Task: estimate the HSE06 result for TlLuWO₆ (Pc).
Answer: calculated least direct gap 2.67 eV and density 9.35 g/cm³

Task: estimate the HSE06 result for Tl₂BaCa(PO₄)₂ (P-3m1).
Answer: calculated least direct gap 5.20 eV and density 6.06 g/cm³

Q: What does r2SCAN give for NiO(OH) (Fdd2)?
A: The formation energy is -1.07 eV per atom.
In experiments on NiO(OH) (phase not stated), the formation enthalpy is -391.2 kJ/mol (298 K).

Q: What does r2SCAN give for WMo2Co3P3 (Amm2)?
A: The bulk modulus is 275 GPa.

Task: estimate the r²SCAN+U+rVV10 result for VF₂ (Pbca).
Answer: volume 12.7 Å³ per atom
Experimentally, VF2 (P42/mnm) has a volume of 12.44 Å³/atom (diffraction).

Q: What does r²SCAN+U give for CsCoO2 (C2/c)?
A: The energy above competing phases is 31 meV/atom.

Q: What does r2SCAN give for BeSi₂P₂ (I4₁/amd)?
A: The volume is 17.4 Å³ per atom.

Q: What does PBE give for MgCo₂Ga₅ (Pnnm)?
A: The formation energy is -0.28 eV per atom.

Q: What does r2SCAN give for La2RuVO6 (P21/c)?
A: The formation energy is -2.86 eV per atom.

Task: estimate the r²SCAN+U result for MnB₂O₄ (Ama2).
Answer: density 3.95 g/cm³

Task: estimate the a learned potential, harmonic, on a structure that the potential relaxed and DFT didn't result for BaBOF3 (Cc).
Answer: lowest optical phonon at Γ (negative if imaginary) by a learned potential 52 cm⁻¹, highest phonon at Γ without the LO shift by a learned potential 1266 cm⁻¹, lowest phonon among the waves that double the cell (negative if imaginary) by a learned potential 32 cm⁻¹, most imaginary phonon (negative, or 0 if there is none) by a learned potential 0 cm⁻¹, top of the phonon spectrum by a learned potential 1275 cm⁻¹ and mean phonon frequency by a learned potential 421 cm⁻¹

Task: estimate the HSE06 result for CaCdO₂ (I4₁/amd).
Answer: formation energy -2.04 eV per atom